DFT results

We ran rev-vdW-DF2 on stibnite antimony trisulfide ([001]–[010] shear strain: +1.5%) and found that its hole eff. mass (directional harmonic avg.) is 0.908 m_e, its E_strained − E_unstrained is 0.535 meV per atom and its stress in shear is 0.476 GPa.
When MnNa₂Se₄Sn (I4̄) is calculated with DD-PBE0 (remark: doubtful: the result may have an error that comes from the set-up or the analysis), the onset of the high-absorption region (α ≥ 10/μm) is 2.198 eV.
When Ag₂Ba (Cmmm) is calculated with PBEsol+D3, the calculated bandgap energy is 0.00 eV.
We ran EAM (force field) on AlPdTi (P6₃/mmc) and found that its minimum optical phonon frequency ω_min at the Γ point (imaginary modes negative) is -31.52 cm^-1.
When LaNiRuSi₂ (P4/nmm) is calculated with PET-OMat-S (machine-learned potential), the B0 is 124 GPa.
We ran HSE06 hybrid DFT on Au₃In₂ (R3̄m) (remark: doubtful: it includes the strain energy of another functional's geometry) and found that its ΔEf is -0.07 eV atom⁻¹.
When CdZn₇ (Fm3̄m) is calculated with DFT (PBEsol), the volume per atom is 15.2 A^3/atom.
We ran r2SCAN+D3(BJ) on PtS₆V₂ (C2/m) ([010] axis strained uniaxially by +2%) and found that its volume per atom is 17.6 A^3/atom.
When Rb2TeBr2Cl2I2 (C2/m) (-3% uniaxial strain along [010]) is calculated with HSE06 hybrid DFT (remark: doubtful), the conduction-band effective mass is 0.55 m_e.
When Mg₂O₅Sc₂ (P6₃/mmc) is calculated with SevenNet-l3i5 (machine-learned potential), the B0 is 140 GPa.
When MgBeSnPbP4 (Aem2) is calculated with r2SCAN meta-GGA (remark: doubtful), the hole eff. mass (directional harmonic avg.) is 0.285 m_e.
When magnesium pyroarsenate (Mg₂As₂O₇) (C2/m) (keeping the Mg₂Ta₂O₇ lattice) is calculated with DD-r2SCANH, the onset of the high-absorption region (α ≥ 10/μm) is 7.203 eV, the 589 nm reflectivity is 5.657 %, the index of refraction at 589 nm is 1.624, the extinction coefficient κ (λ = 589 nm) is 0.000, the index of refraction at 193 nm is 1.847 and the extinction coefficient κ (λ = 193 nm) is 0.045.
We ran r2SCAN meta-GGA on MoCo4Al5 (P4/mmm) (-3% biaxial strain in the (100) plane) and found that its cell parameter along the c axis is 14.65 Å, its crystal density is 6.631 g cm⁻³, its mean nearest-neighbour distance is 2.448 Å, its minimum first-shell coordination distance d_min of Mo is 2.720 Å, its first-shell Mo bond distance (max.) is 2.918 Å and its εzz (z normal to the (100) plane) is 3.561 %.
When Hf₆RhRu (I4/mmm) is calculated with PET-OMat-S (machine-learned potential), the B0 is 131 GPa.
We ran r2SCAN meta-GGA on Ag₂CdSe₂SiTe₂ (Fmm2) ((001) plane strained biaxially by +2%, remaining dimensions unchanged) and found that its E_strained − E_unstrained is 6.790 meV per atom and its mean in-plane stress (negative in compression) is 1.900 GPa.
We ran DFT (PBEsol) on TiPt7 (I4/mmm) (+0.5% biaxial strain in the (001) plane) and found that its DOS near EF (about ±0.2 eV) is 0.917 states/eV per atom, its E_strained − E_unstrained is 0.544 meV per atom and its mean in-plane stress (negative in compression) is 1.724 GPa.
We ran GW (G0W0 from HSE06) on HfS₈Se₂Sn₄ (P3m1) and found that its calculated bandgap energy is 1.70 eV.
When CaScCuS3 (Cmcm) is calculated with RS-DDH, the calculated bandgap energy is 1.83 eV.
When Ba₂PbSrTe₄ (P2/m) is calculated with TPSSh, the calculated min. direct gap is 2.500 eV.
We ran evGW@r2SCAN on Ge2Sn3ZnO6 (P4mm) (at 1 GPa) and found that its calculated bandgap energy is 1.20 eV.
We ran PET-OMat-S (machine-learned potential) on Al₉Nb₄NiRu₂ (P4mm) and found that its B0 is 144 GPa.
When F₆MnSr (P312) is calculated with WC, the total magnetic moment per atom is 0.38 μB per atom.
We ran DD-r2SCANH on IO₆SrTl (P312) ([11̄00] axis strained uniaxially by -1%) and found that its calculated min. direct gap is 4.635 eV.
When HfO₅SeZr (Pm) is calculated with r2SCAN+rVV10, the conduction-band effective mass is 0.55 m_e.
We ran DFT (PBEsol) on BrCl₂Cs₃ (P6̄m2) ([0001] axis strained uniaxially by -0.8%) and found that its average Poisson strain is 0.272 %.
When Br₆ClCu₃I₂ (C2/m) is calculated with DFT (PBEsol), the ΔEf is -0.28 eV atom⁻¹.
We ran HSE12s on Co₃Mn₅Ta₃Zn (P3m1) and found that its DOS near EF (about ±0.4 eV) is 0.443 states/eV per atom, its spin polarization near EF is -0.27 % and its highest spin magnetic moment among all atomic sites is 3.729 Bohr magnetons.
When AgMgY₂ (I4̄m2) is calculated with HSE06 hybrid DFT, the calculated bandgap energy is 0.00 eV.
In the lab, La2NiO4 (Cmce) at ambient pressure shows a volume of 13.47 Å³/atom (diffraction). We ran r2SCAN meta-GGA on La₂NiO₄ (Cmce) (under 10 GPa) (remark: doubtful) and found that its volume per atom is 12.7 A^3/atom.
We ran HSE06 hybrid DFT on L12 Ir₃Ta (Pm3̄m) and found that its ΔEf is -0.87 eV atom⁻¹.
In experiments on SiO2 (quartz, P3121), the band gap is 9.0 eV (approximate). We ran GW (G0W0 from HSE06) on low cristobalite (silica) and found that its calculated bandgap energy is 9.27 eV.
When InN₄ScY₂ (Pmmm) (keeping the Y₂ScGaN₄ lattice) is calculated with r2SCAN+rVV10, the hole eff. mass (directional harmonic avg.) is 0.387 m_e.